Calculated properties

Within r²SCAN, orthorhombic ThWB2 (Pnma) is found to have a V/N of 14.2 A^3/atom. In the lab, BaSiF6 (R-3m) shows a volume of 13.08 Å³/atom (diffraction). rhombohedral barium hexafluorosilicate (R-3) was studied in r2SCAN+rVV10, where its V/N equals 12.6 A^3/atom. tetragonal NaLiTa2O6 (P42/nmc) was studied in r²SCAN, where its V/N equals 11.0 A^3/atom. Within r²SCAN, tetragonal LaCdSn2 (P4/mmm) is found to have a V/N of 27.0 A^3/atom. Experiment gives TlCl (Pm-3m) a volume of 29.68 Å³/atom (diffraction). B1 thallium chloride was studied in optB86b-vdW, where its V/N equals 32.7 A^3/atom. When CaClF (P4/nmm) is measured, the volume is 17.23 Å³/atom (diffraction). PbFCl-type calcium fluorochloride was studied in r2SCAN+rVV10, where its V/N equals 16.8 A^3/atom. monoclinic Y2TiSiO7 (Cm) was studied in PBE0, where its V/N equals 13.8 A^3/atom. In the lab, ScN (Fm-3m) shows a volume of 10.94 Å³/atom (diffraction). Within r2SCAN+rVV10, rocksalt scandium nitride (Fm-3m) is found to have a V/N of 11.3 A^3/atom. In the lab, UO3 (Pm-3m) shows a volume of 18.06 Å³/atom (diffraction). Within r²SCAN, α-uranium trioxide (P-3m1) is found to have a V/N of 12.8 A^3/atom. Within r2SCAN+rVV10, monoclinic indium telluride chloride (C2/m) is found to have a V/N of 30.1 A^3/atom. Measurements on Nb2O5 (C2/c) find a volume of 11.91 Å³/atom (diffraction). Within r²SCAN, orthorhombic niobium pentoxide (Pmm2) (NM calculation) is found to have a V/N of 14.1 A^3/atom. In experiments on NiGe (Pnma), the volume is 13.40 Å³/atom (diffraction). Within r²SCAN, tetragonal nickel germanide (P4/nmm) is found to have a V/N of 13.0 A^3/atom. Measurements on SrO2 (I4/mmm) find a volume of 13.76 Å³/atom (diffraction). Within r2SCAN+rVV10, orthorhombic strontium peroxide (Pnma) is found to have a V/N of 14.8 A^3/atom. Within r2SCAN+rVV10, Ac4Sb3Br (Pm-3m) is found to have a V/N of 37.0 A^3/atom. rhombohedral SmPaN2 (R-3m) was studied in r²SCAN, where its V/N equals 15.6 A^3/atom. trigonal Zr7P6Te2 (P-3m1) was studied in r2SCAN+rVV10, where its V/N equals 20.6 A^3/atom. Within r2SCAN+U, perovskite strontium chromite is found to have a V/N of 11.1 A^3/atom. tetragonal Cs2SrI2Cl2 (I4/mmm) was studied in r2SCAN+rVV10, where its V/N equals 43.1 A^3/atom. Within r²SCAN, TaTc3 (Fm-3m) is found to have a V/N of 15.2 A^3/atom. KBa2NH2 (P-3m1) was studied in r2SCAN+D3, where its V/N equals 23.1 A^3/atom. tetragonal TaNbSe (P4/nmm) was studied in r2SCAN+D4, where its V/N equals 19.0 A^3/atom. In experiments on PbZrO3 (Pbam), the volume is 14.27 Å³/atom (100 K, diffraction). Within r2SCAN+rVV10, orthorhombic lead zirconate (Pnma) is found to have a V/N of 14.0 A^3/atom. Within HSE06, cubic Ba3PbS4 (Pm-3m) is found to have a V/N of 31.2 A^3/atom. triclinic Tl2V4O10(TeO3) (P1) was studied in r²SCAN, where its V/N equals 16.5 A^3/atom.